Simulation summary

Q: What does HSE06 give for Al replacing Ga (site 3 of 4) in Ga2PAs (space group P1) (under +2% of biaxial strain in the (010) plane ({110} on the underlying cubic axes), 1 in 16)?
A: The computed largest energy gap near the Fermi level is 1.702 eV and the computed energy gap between occupied and unoccupied states is 1.702 eV.
Experimentally, undoped Ga2PAs (alloy, F-43m) has a band gap of 2.0 eV (300 K).

Q: What does r2SCAN+rVV10 give for Re replacing Nb in T-YNbO4 (1 in 8)?
A: The computed largest energy gap near the Fermi level is 2.113 eV and the computed energy gap between occupied and unoccupied states is 1.373 eV.
Experimentally, undoped YNbO4 (monoclinic fergusonite, C2/c) has a band gap of 4.55 eV (powder, UV-vis diffuse reflectance).

Q: What does HSE06 give for Ge replacing P (site 1 of 2) in In6P2As3Sb (space group C2) (1 in 6)?
A: The computed largest energy gap near the Fermi level is 0.254 eV and the computed energy gap between occupied and unoccupied states is 0.000 eV.

Q: What does RS-DDH give for Ga substituting for Si in petedunnite (CaZnSi2O6) (space group C2/c) (1 in 8)?
A: The computed largest energy gap near the Fermi level is 4.833 eV, the computed energy gap between occupied and unoccupied states is 2.298 eV, the M_tot per cell is 1 μ_B and the maximum local spin moment is 0.674 μ_B.

Q: What does WC give for Te substituting for S (site 1 of 3) in Cu2ZnSiS4 (space group Pmn21) (1 in 16)?
A: The computed largest energy gap near the Fermi level is 1.255 eV and the computed energy gap between occupied and unoccupied states is 1.255 eV.
As measured, undoped Cu2ZnSiS4 (wurtz-stannite, Pmn21) has a band gap of 3.1 eV (indirect, E parallel to c, extrapolated to 0 K).

Task: estimate the DD-RSH-CAM result for Fe replacing Sc in thortveitite (Sc2Si2O7) (space group C2/m) (1 in 8).
Answer: computed largest energy gap near the Fermi level 7.812 eV, computed energy gap between occupied and unoccupied states 7.812 eV, M_tot per cell 5 μ_B and maximum local spin moment 4.470 μ_B

Task: estimate the HSE06 result for Ti replacing P in Ag3PSe4 (space group Pmn21) (1 in 4).
Answer: computed largest energy gap near the Fermi level 1.482 eV and computed energy gap between occupied and unoccupied states 0.000 eV

Q: What does DSH give for Ni at a substitutional site in C (space group Fd-3m) (1 in 54) (remark: doubtful)?
A: The computed largest energy gap near the Fermi level is 1.315 eV, the M_tot per cell is 0.250 μ_B and the maximum local spin moment is 0.581 μ_B.
In experiments on undoped C (diamond, Fd-3m), the band gap is 5.5 eV (298 K).

Task: estimate the GGA-PBEsol result for HfP2S6 (space group Fdd2).
Answer: computed largest energy gap near the Fermi level 2.271 eV and computed energy gap between occupied and unoccupied states 2.271 eV

Task: estimate the mBJ result for triclinic BiTaO4.
Answer: computed largest energy gap near the Fermi level 4.008 eV and computed energy gap between occupied and unoccupied states 4.008 eV
In the lab, it shows a band gap of 2.77 eV (powder, UV-visible diffuse reflectance).

Q: What does HSE06 give for O substituting for S in a sheet of BiSF (25% O)?
A: The computed largest energy gap near the Fermi level is 2.538 eV and the computed energy gap between occupied and unoccupied states is 2.538 eV.

Task: estimate the DD-PBE0+SOC result for Te replacing Se in TiSn3S6Se2 (space group C2) (1 in 4).
Answer: computed largest energy gap near the Fermi level 0.539 eV and computed energy gap between occupied and unoccupied states 0.539 eV